r²SCAN+rVV10 predicts that BeCd4Se2Te3 (Cm) has a cell volume per atom of 29 Å³ per atom.
AM05 gives VB4 (Immm) a cell volume per atom of 8 Å³ per atom.
SevenNet-l3i5+D3(BJ) (machine-learned potential) predicts that ordered Sn0.25Si0.75O2 (P-4) has a cell volume per atom of 16 Å³ per atom.
PBEsol predicts that Au2Al (C2/m) has a cell volume per atom of 17 Å³ per atom.
PBEsol predicts that K3NaS4O10 (Pm) has a cell volume per atom of 17 Å³ per atom.
r2SCAN predicts that CaCoOS (Cmc2_1) has a cell volume per atom of 17 Å³ per atom.
PET-OMat-S+D3(BJ) (machine-learned potential) gives ordered HgTe0.75Se0.25 (Pm) a cell volume per atom of 31 Å³ per atom.
LC-ωPBE gives BaCaOTe (P6_3mc) a cell volume per atom of 31 Å³ per atom.
MS-B86bl gives Ti4PdInC2 (P-6m2) a cell volume per atom of 14 Å³ per atom.
LDA predicts that Ga2AlPSb2 (I-4m2) has a cell volume per atom of 20 Å³ per atom.
PBEsol gives alpha-Li2O a cell volume per atom of 8 Å³ per atom. When it is measured, the volume is 8.26 Å³/atom (diffraction).
LDA predicts that RbAgZnO2 (I4mm) has a cell volume per atom of 17 Å³ per atom.
PBEsol predicts that BaSc2ZnSe5 (I4/mcm) has a cell volume per atom of 22 Å³ per atom.
MACE-MPA-0 (machine-learned potential) predicts that ZnLaPt (P4/nmm) has a cell volume per atom of 22 Å³ per atom.
HSE06 predicts that In3BiPt (Cm) has a cell volume per atom of 27 Å³ per atom.
r2SCAN gives Hf2ZrN2 (C2/m) a cell volume per atom of 14 Å³ per atom.